Simulation summary

formula & symmetry & case & method & calculated E$_{gap}$ [eV] & experiment \\
\hline
lithium tantalum niobium oxide (Li$_2$TaNbO$_6$) & C2/m & - & PBEsol & 3.71 & - \\
Si$_5$GeN$_8$ & Cc & +4.5% shear strain between [001] and [010] & HSE06@PBE & 5.60 & - \\
silver carbonate & P-1 & on the lattice of Na2CO3 & HSE06@PBE & 2.22 & unstrained Ag2CO3 (monoclinic, P21/m): band gap = 2.5 eV \\
chromium aluminum tin carbide (Cr$_4$AlSnC$_2$) & P-6m2 & +1.2% biaxial strain in the (0001) plane & PBEsol & 0.00 & - \\
manganese phosphorus trisulfide & C2/m & +2.4% biaxial strain in the (001) plane & TASK & 2.43 & unstrained MnPS3 (C2/m): band gap = 3.0 eV \\
indium aluminum arsenide (In$_2$AlAs$_3$) & P3m1 & - & HSE06 & 0.62 & - \\
4H-silicon carbide & P6$_3$mc & +3% biaxial strain in the (0001) plane & HSE06@PBE & 2.92 & unstrained SiC (4H, P63mc): band gap = 3.26 eV (indirect) \\
ZrP2 & Pnma & -0.5% uniaxial strain along [010] & PBEsol & 0.00 & - \\